Q: What does PBEsol give for TiN: the TiN(001) surface with 1 N and 4 O added, structure a7f09b?
A: The energy relative to the starting structure is -5.51 eV.

Q: What does DFT-r2SCAN give for KCa(CO3)F (potassium calcium carbonate fluoride) (space group P-6m2)?
A: The formation energy is -2.62 eV atom⁻¹.

Q: What does DFT-PBE give for Ag2La (space group Imma)?
A: The volume per atom is 24.9 Å^3/atom.

Task: estimate the DFT-PBE result for a (211)-oriented CoSc2 surface (space group I4/mcm) (non-spin-polarized).
Answer: surface energy per unit area 1.10 J/m2

Q: What does DFT-HSE06 give for delafossite AgRhO2 (space group R-3m)?
A: The computed Eg is 2.11 eV.
When it is measured, the optical gap is 1.7 eV (the onset of absorption, at an unstated temperature, by diffuse reflectance, on a powder in KBr).

Task: estimate the a hybrid's calculation of manganese's light (HSE06 ΔSCF on r²SCAN+U's structure, scaled to measurement) result for alpha-magnesium chloride (space group R-3m).
Answer: Mn²⁺ photoluminescence (PL) energy 1.91 eV

Q: What does DFT-r2SCAN give for Mg5Co (space group P63/mmc)?
A: The largest local moment is 1.79 μB, the μ0M is 0.00 T, the Fermi-level spin polarization magnitude is 0.0 % and the min(E_non-FM) − EFM is -22 meV per magnetic atom.

Q: What does DFT-r2SCAN give for AlN: AlN with 1 Sc and 2 H added, and 1 Al removed, in charge state +2, structure b56cad?
A: The energy relative to the starting structure is -1.11 eV.

Q: What does r²SCAN+rVV10 give for rhombohedral BTO?
A: The crystal density is 6.03 g/cm^3, the E_compound − E_competing phases is -49 meV per atom and the cohesive energy is 6.63 eV atom⁻¹.
When BaTiO3 (P4mm) is measured, the density is 6.01 g/cm³ (ceramic, sintered, made by direct writing, near full density).

Q: What does PBEsol against the same structure give for NiPtGe (space group Pnma) (compare: structure)?
A: The ΔE (PBEsol) with respect to the trial's reported lower-lying structure is 25 meV per atom.

Q: What does an optimally tuned hybrid (PBE-based, with a spin-orbit correction) give for Cs4ICl3 (space group Im-3m)?
A: The computed band gap indirectness (E_dir − Eg) from the optimally tuned hybrid is 0.00 eV.

Task: estimate the r²SCAN+D4 result for LuTeBr (space group Pmmn).
Answer: computed Eg 1.58 eV